DFT results

cubic Li3MnAu4Sn4 (space group P-43m) by DFT-r2SCAN => theoretical energy gap 0.00 eV
tetragonal Lu2VN2S2 (space group I41/acd) by DFT-r2SCAN => theoretical energy gap 0.00 eV
triclinic Pb8Cr7OsO32 (space group P1) by evGW0 => theoretical energy gap 1.74 eV
monoclinic lanthanum oxyorthosilicate (space group C2/c) by DFT-HSE06 => theoretical energy gap 6.28 eV [experiment: La2SiO5 (P21/c): optical gap = 4.94 eV (undoped, indirect Tauc plot, diffuse reflectance)]
rhombohedral Y2GeTe4 (space group R-3m) by DFT-HSE06 => theoretical energy gap 1.60 eV
triclinic Nb2SeS5 (space group P-1) by r²SCAN+rVV10 => theoretical energy gap 0.46 eV
monoclinic Cs2SnTeSe2 (space group C2/m) by r²SCAN+rVV10 => theoretical energy gap 1.98 eV
monoclinic Hf2SnO5 (space group P21/c) by DFT-HSE06 => theoretical energy gap 3.33 eV
monoclinic LiZn3InS5 (space group C2) by DFT-HSE06 => theoretical energy gap 2.88 eV
monoclinic CuGaW2O8 (space group C2/c) by DFT-HSE06 => theoretical energy gap 2.13 eV
monoclinic Pt7RhO15F (space group Pm) by B3LYP => theoretical energy gap 1.31 eV
CuIn31P31At (space group R3m) by DFT-HSE06 => theoretical energy gap 1.19 eV
monoclinic NaBiNiTeO6 (space group P21) by r²SCANh => theoretical energy gap 3.78 eV
trigonal Ca20PbHgSn6As6Se18 (space group P-31m) by DFT-HSE06 => theoretical energy gap 1.19 eV
tetragonal Sc3RuCl4 (space group I4/m) by r²SCAN+rVV10 => theoretical energy gap 0.00 eV
CdIn2Te4 (space group P-42m) by DFT-HSE06 => theoretical energy gap 1.53 eV [experiment: CdIn2Te4 (I-4): band gap = 1.27 eV (optical absorption)]